First-principles data

[PET-MAD-S 1.6 (machine-learned potential)] body-centered cubic Li, at 1 GPa: volume = 19.9 Å³/atom; vs lab value: Li (Im-3m) at ambient pressure: volume = 21.05 Å³/atom (20 K, diffraction)
[PET-OMat-S+D3(BJ) (machine-learned potential)] ordered AlP0.5As0.5 (space group P3m1): mean lattice thermal conductivity at 300 K = 47.56 W/(m K), lattice thermal conductivity across the c axis at 300 K = 52.66 W/(m K), lattice thermal conductivity along the c axis at 300 K = 37.38 W/(m K), mean lattice thermal conductivity at 300 K with a single isotope of each element = 47.56 W/(m K)
[PBEsol] BeZn3S4 (space group P-43m): birefringence (extraordinary less ordinary index) = 0.000
[PBE] ordered AlAs0.5Sb0.5 (space group P-4m2), +1% (001) biaxial strain: energy relative to the unstrained cell = 1.528 meV/atom, mean in-plane stress, positive in tension = 0.882 GPa